DFT results

Task: estimate the r2SCAN result for cubic KBr$_2$Cl (space group P2$_1$3, No. 198).
Answer: net magnetic moment 0.00 μB per atom

Task: estimate the r2SCAN result for trigonal Mn$_3$As$_2$ (space group P-3m1, No. 164).
Answer: net magnetic moment 0.00 μB per atom
In the lab, Mn3As2 (C2/m) shows a saturation moment per atom of 0.1938 μB (magnetometry).

Task: estimate the r2SCAN result for TlCdHfF7 (space group Cmcm).
Answer: net magnetic moment 0.00 μB per atom

Task: estimate the PBEsol result for hexagonal BaNiAs (space group P6$_3$/mmc, No. 194).
Answer: net magnetic moment 0.00 μB per atom

Task: estimate the PBE result for ZrRhBi (space group F-43m).
Answer: net magnetic moment 0.00 μB per atom

Task: estimate the r2SCAN+rVV10 result for orthorhombic PbSnTe$_2$ (space group Pmc2$_1$, No. 26).
Answer: net magnetic moment 0.00 μB per atom

Q: What does r2SCAN+rVV10 give for rhombohedral tribarium dinitride (Ba$_3$N$_2$) (space group R-3c, No. 167)?
A: The net magnetic moment is 0.00 μB per atom.

Q: What does r2SCAN+rVV10 give for Cs3PtF (space group R-3c)?
A: The net magnetic moment is 0.00 μB per atom.